## L12-ordered CoPt₃
MVS results
net magnetic moment: 0.94 μB/atom
experiment: saturation moment per atom = 0.61 μB